At the TM level, OV (R-3m, rhombohedral) shows a density of states within about 0.2 eV of the Fermi level of 0.702 states/eV per atom and a mean Fermi velocity of 4.543 10⁵ m/s.
According to r2SCAN+rVV10, Hf2RuTi2 (R-3m, rhombohedral) has a density of states within about 0.2 eV of the Fermi level of 0.602 states/eV per atom.
According to WC, TiTaNbIr (F-43m) has a density of states within about 0.2 eV of the Fermi level of 0.748 states/eV per atom and a mean Fermi velocity of 3.679 10⁵ m/s.
At the r2SCAN level, WPd3 (I4/mmm) (+2% uniaxial strain along [110]) shows a density of states within about 0.2 eV of the Fermi level of 0.638 states/eV per atom, a mean Fermi velocity of 4.097 10⁵ m/s, an energy relative to the unstrained cell of 4.945 meV/atom and a uniaxial stress, positive in tension of 5.039 GPa.
According to PBEsol, AsMgScY2 (P4/mmm, tetragonal) has a density of states within about 0.2 eV of the Fermi level of 1.192 states/eV per atom, a shear modulus (Hill average) of 33.20 GPa, a Young's modulus (Hill average) of 83.43 GPa, an elastic constant C11 of 143.9 GPa, an elastic constant C12 of 9.20 GPa and an elastic constant C13 of 17.56 GPa.
According to r2SCAN, ScAgCuIn (F-43m) (-1% biaxial strain in the (001) plane) has a density of states within about 0.2 eV of the Fermi level of 0.358 states/eV per atom, a mean Fermi velocity of 6.230 10⁵ m/s, an energy relative to the unstrained cell of 1.002 meV/atom and a mean in-plane stress, positive in tension of -0.816 GPa.
According to LDA, As2BaCu (Cmcm, orthorhombic) has a density of states within about 0.2 eV of the Fermi level of 0.338 states/eV per atom.
At the PBEsol+D3(BJ) level, SrAuSb (P-6m2) (+1.6% uniaxial strain along [11-20]) shows a density of states within about 0.2 eV of the Fermi level of 0.182 states/eV per atom.
According to r2SCAN+D3(BJ)-ATM+SOC, Ti3TaIn2C2 (P3m1) has a density of states within about 0.2 eV of the Fermi level of 0.338 states/eV per atom.
According to MS1, HfMg2Zn3 (P4/mmm, tetragonal) has a density of states within about 0.2 eV of the Fermi level of 0.360 states/eV per atom.
According to LDA, Pt2S2Se4Zr (P3m1, trigonal) has a density of states within about 0.2 eV of the Fermi level of 0.134 states/eV per atom.
At the LDA+SOC level, WC-type MoN (P-6m2) (+2.4% shear strain between [11-20] and [0001]) shows a density of states within about 0.2 eV of the Fermi level of 0.555 states/eV per atom and a mean Fermi velocity of 6.063 10⁵ m/s.
At the r2SCAN+SOC level, In2AsN (P4/mmm) (at 8 GPa) shows a density of states within about 0.2 eV of the Fermi level of 0.356 states/eV per atom and a mean Fermi velocity of 5.369 10⁵ m/s.
At the PBEsol level, CoMnSnTi (F-43m, cubic) (-1.5% biaxial strain in the (001) plane) shows a density of states within about 0.2 eV of the Fermi level of 0.290 states/eV per atom, a mean Fermi velocity of 1.611 10⁵ m/s, an energy relative to the unstrained cell of 7.010 meV/atom and a mean in-plane stress, positive in tension of -5.566 GPa.
According to r2SCAN, Ba2BrSb (P4/mmm, tetragonal) (on the lattice of Sr2SbBr) has a density of states within about 0.2 eV of the Fermi level of 0.103 states/eV per atom.
At the MS1 level, Ti6AgGe (P-6m2) (remark: doubtful: the average over energy may be far from the value at the Fermi level itself, and can even change the other way) shows a density of states within about 0.2 eV of the Fermi level of 1.055 states/eV per atom.
At the HSE06 level, AgCuZr (P4/nmm, tetragonal) shows a density of states within about 0.2 eV of the Fermi level of 0.465 states/eV per atom.
According to PBEsol+U, MoO6RbSe (P312, trigonal) (on the lattice of RbMoTeO6) (remark: doubtful: a missing or small moment may come from starting with too little spin, or none) has a density of states within about 0.2 eV of the Fermi level of 0.197 states/eV per atom.
According to WC, NbRh3 (Pm-3m) has a density of states within about 0.2 eV of the Fermi level of 0.568 states/eV per atom and a mean Fermi velocity of 5.202 10⁵ m/s.
According to LDA, Ba2BrN2 (C2/c, monoclinic) (-2.4% uniaxial strain along [100]) has a density of states within about 0.2 eV of the Fermi level of 0.466 states/eV per atom.
According to HSE06, SbScTe (P4/nmm, tetragonal) (on the lattice of ScSbSe) has a density of states within about 0.2 eV of the Fermi level of 0.304 states/eV per atom.
According to PBEsol, Ag2InSb (R-3m, rhombohedral) has a density of states within about 0.2 eV of the Fermi level of 0.355 states/eV per atom, a mean Fermi velocity of 8.290 10⁵ m/s, an elastic constant C11 of 103.5 GPa, an elastic constant C12 of 70.97 GPa, an elastic constant C13 of 66.29 GPa and an elastic constant C33 of 66.57 GPa.
At the HSEsol+SOC level, Ga3Y2Zn (P3m1, trigonal) shows a density of states within about 0.2 eV of the Fermi level of 0.394 states/eV per atom.
At the r2SCAN level, Heusler Pd2ScSn shows a density of states within about 0.2 eV of the Fermi level of 0.448 states/eV per atom, a mean Fermi velocity of 5.339 10⁵ m/s, a Drude plasma energy (mean over directions) of 4.534 eV and a resistivity times mean free path, ρλ (mean over directions) of 13.92 10⁻¹⁶ Ω m².
According to MS0, HfNbSe4 (P2/m, monoclinic) has a density of states within about 0.2 eV of the Fermi level of 0.407 states/eV per atom.
According to r2SCAN, Y2CoPtB (P4/mmm) (+3% biaxial strain in the (110) plane, other dimensions held) has a density of states within about 0.2 eV of the Fermi level of 0.652 states/eV per atom, an energy relative to the unstrained cell of 27.02 meV/atom and a mean in-plane stress, positive in tension of 7.355 GPa.
At the LDA level, CuPd3Zn2 (P4/mmm, tetragonal) shows a density of states within about 0.2 eV of the Fermi level of 0.271 states/eV per atom.
At the PBEsol level, Hf3TiRh2 (P4mm) shows a density of states within about 0.2 eV of the Fermi level of 0.705 states/eV per atom, a shear modulus (Hill average) of 67.29 GPa, a Young's modulus (Hill average) of 177.4 GPa, an elastic constant C11 of 240.6 GPa, an elastic constant C12 of 129.6 GPa and an elastic constant C13 of 128.7 GPa.
According to HSE12s, CaPbRh2Tl (I4mm, tetragonal) (at 5 GPa) has a density of states within about 0.2 eV of the Fermi level of 0.339 states/eV per atom.
According to AM05, Co4Ga2InMn (Pmmm, orthorhombic) has a density of states within about 0.2 eV of the Fermi level of 0.640 states/eV per atom, a spin polarisation near the Fermi level of 41.72 % and a largest spin moment on one atom of 2.817 μB.
According to r2SCAN, CaGa2PdSn (I4mm, tetragonal) has a density of states within about 0.2 eV of the Fermi level of 0.340 states/eV per atom.
According to vdW-DF2, L10 NiFe (P4/mmm) (+1.5% biaxial strain in the (110) plane, other dimensions held) has a density of states within about 0.2 eV of the Fermi level of 0.721 states/eV per atom, a mean Fermi velocity of 4.138 10⁵ m/s, a spin polarisation near the Fermi level of -53.04 %, a largest spin moment on one atom of 2.680 μB, an energy relative to the unstrained cell of 5.296 meV/atom and a mean in-plane stress, positive in tension of 4.627 GPa. Experimentally, unstrained NiFe (alloy, Fm-3m) has an ordered moment of 2.6 μB (for Fe, neutron diffuse scattering).